First-principles data

magnesium orthotellurate (Mg3TeO6) [R3] / a hybrid's calculation of manganese's light (HSE06 ΔSCF on r²SCAN+U's structure, scaled to measurement) / Mn²⁺ emission energy: 1.852 eV
K2Ag2GeS4 [Fddd] / DD-r²SCANH with spin-orbit coupling / excess of the smallest direct bandgap over the fundamental bandgap at the DD-r2SCANH level: 0.00 eV
layered perovskite Sr2MoO4(101) / DFT-PBEsol / surface energy per unit area: 1.18 J/m2
HgSnAs2 [I-42d] / r²SCAN+rVV10 / net spin moment: 0.00 Bohr magnetons per atom
Hg2ZnSe3 [Cc], Cu interstitial defect / the study of a defect (r²SCAN+rVV10, against HSE06's band edges) / formation energy of the defect with the Fermi level at mid-gap, under growth conditions that favour it: 0.30 eV / midgap interstitial formation energy E_form relative to the elemental phase: 0.30 eV
orthorhombic ZnGeN2 [Pna21], interstitial Cu / r²SCAN, against HSE06's band edges / depth of the deepest CTL from the closest band edge: 0.34 eV
Fe3PtN [Pm-3m] / DFT-r2SCAN / net spin moment: 1.75 Bohr magnetons per atom; vs experiment: saturation moment per atom 1.58 μB (fcc)
Sc2Mg [Cmcm] / DFT-PBEsol / net spin moment: 0.00 Bohr magnetons per atom